Computed values

crystal & space group & case & functional & remark & result & experimental value \\
\hline
Na3AuO & Pm-3m & - & r2SCAN meta-GGA & - & formation energy -0.95 eV per atom & - \\
GaVO4 & I-4 & at 2 GPa & GAM & without LO-TO splitting & maximum zone-center phonon frequency (no LO-TO splitting) 889 1/cm & - \\
wurtzite GaN & P63mc & +1% biaxial strain in the (10-10) plane & DD-r2SCANH & - & calculated minimum direct band gap 3.337 eV & unstrained GaN (wurtzite, P63mc): band gap = 3.4 eV (optical) \\
YSH & P-6m2 & - & DFT (PBEsol) & - & mean atomic volume 14.5 Å³ per atom & - \\
Al$_3$BN$_2$P$_2$ & P$\bar{4}$m2 & - & rev-vdW-DF2 & - & calculated E$_{gap}$ 0.46 eV & - \\
Cd$_3$MnO$_4$ & Pmmm & - & DFT-LDA & not the ground state & magnetic moment 0.61 μB per atom & - \\
Cd$_2$RuSc$_2$ & I4/mmm & - & HSE06 hybrid DFT & - & mean atomic volume 19.9 Å³ per atom & - \\
ordered WSi$_{0.75}$Ge$_{1.25}$ & Imm2 & P = 10 GPa & PET-OMAD-S (machine-learned potential) & without LO-TO splitting & maximum zone-center phonon frequency (no LO-TO splitting) 378 1/cm & - \\
ZrHf$_2$SSe$_5$ & Cm & ε$_{biax}$ = +2% in the (001) plane, all other strains zero & r2SCAN+D3(BJ) & - & minimum optical phonon frequency ω$_{min}$ at the Γ point (imaginary modes negative) 55.50 1/cm & - \\
PbVZr & I4/mmm & in the ZrVSb lattice & HSE06 hybrid DFT & - & minimum optical phonon frequency ω$_{min}$ at the Γ point (imaginary modes negative) 66.57 1/cm & - \\
GeSi3 & P-4m2 & +1.5% biaxial strain in the (001) plane & WC & - & calculated minimum direct band gap 0.376 eV & - \\
Bi2Ge2O7 & C2/m & - & r2SCAN meta-GGA & - & formation energy -1.58 eV per atom & - \\